Computed values

Crystal, Space group, System, experiment, Theory, Remark, Highest phonon wavenumber at q = 0 (without LO–TO splitting) [cm-1]
Sb4SSe5, C2/m, -, -, PET-MAD-S 1.6 (machine-learned potential), without LO-TO splitting, 215
2H-TaSe2, P63/mmc, -, -, rev-vdW-DF2, without LO-TO splitting, 258
At6H3LaSc2, "Cm, No. 8", -, -, HSE06+D3(BJ), without LO-TO splitting, 1000
N2OTaY, "Ima2, No. 46", -, -, r²SCAN, without LO-TO splitting, 927
wurtz-stannite CdCu2Se4Si, -, +1% uniaxial strain along [010], -, r²SCAN, without LO-TO splitting, 410
wurtzite InP, "P6_3mc, No. 186", +4.5% shear strain between [11-20] and [0001], "unstrained InP (zinc blende (B3), F-43m): highest zone-centre phonon = 306.9 cm⁻¹ (confocal micro-Raman)", PBEsol, without LO-TO splitting, 328
MoPt3Zn2, P4/mmm, -, -, HSE06, without LO-TO splitting, 233
ordered Hf0.5Zr0.5O2, "Pmmn, No. 59", -, -, PBEsol, without LO-TO splitting, 656
Ag5Cu3, "P4/mmm, No. 123", -, -, PBEsol, without LO-TO splitting, 207
HfO4Sn, "Cmmm, No. 65", at 3 GPa, -, PET-MAD-S 1.6 (machine-learned potential), without LO-TO splitting, 795
Li3NbSe2Te2, Cmm2, -, -, HSE06, without LO-TO splitting, 391
Nb2Pd, I4/mcm, on the lattice of Nb2Ni, -, HSE06, without LO-TO splitting, 407
CaPt2ScTi, "I-4m2, No. 119", -, -, PET-OMAD-S (machine-learned potential), without LO-TO splitting, 287
Ba2BiNbO6, "R-3, No. 148", -2% biaxial strain in the (0001) plane, -, r2SCAN+D3(BJ)-ATM, without LO-TO splitting, 782
TiCuB, Cmcm, -, -, HSE06, without LO-TO splitting, 891
GaAl2P3, P3m1, -, -, r²SCAN, without LO-TO splitting, 452
ordered Ga1.5Al0.5NP, "P3m1, No. 156", -, -, r²SCAN, "doubtful: differences from other cells or methods may come from unequal k-meshes, smearings or other settings; without LO-TO splitting", 630
Al5C3N, "P6_3mc, No. 186", +1% biaxial strain in the (0001) plane, "unstrained Al5C3N (P63mc): highest zone-centre phonon = 855 cm⁻¹ (powder, Raman backscattering)", PBEsol, without LO-TO splitting, 864
GaIr2Ti, "I4/mmm, No. 139", -, -, MACE-MPA-0 (machine-learned potential), without LO-TO splitting, 232
Au2SiSb, R-3m, -, -, PBEsol, without LO-TO splitting, 241
BeZnS2, P-4m2, at 1.5 GPa, -, PBEsol, without LO-TO splitting, 579
Pd8Te, "I4/mmm, No. 139", -2% uniaxial strain along [001], -, PBEsol, without LO-TO splitting, 193
LaLuSbTe, "R3m, No. 160", -, -, MACE-MPA-0 (machine-learned potential), without LO-TO splitting, 138
GaHf4N2Zn, "P-6m2, No. 187", -, -, SevenNet-0 (machine-learned potential), without LO-TO splitting, 461
Br2I2OW, "C2/m, No. 12", -, -, vdW-DF-cx, without LO-TO splitting, 571
AlGa4N4P, "R3m, No. 160", -, -, r²SCAN, without LO-TO splitting, 674
CaO4W, "P2/c, No. 13", -, "CaO4W (scheelite, I41/a): highest zone-centre phonon = 912 cm⁻¹ (quoted from earlier observation)", PBEsol, without LO-TO splitting, 888
ordered Ba0.5Ca0.5AgAs, "P-3m1, No. 164", -1% biaxial strain in the (11-20) plane, -, PBEsol, without LO-TO splitting, 202
MoP3TaZr, "R3, No. 146", -, -, PET-OMAD-S (machine-learned potential), without LO-TO splitting, 403
YNi2GeSb, I4mm, -, -, PBEsol, without LO-TO splitting, 275
Li3PTe4, "P-43m, No. 215", -, -, PET-OMAD-S (machine-learned potential), without LO-TO splitting, 377
HgPbF6, R-3, -, -, PBEsol, without LO-TO splitting, 493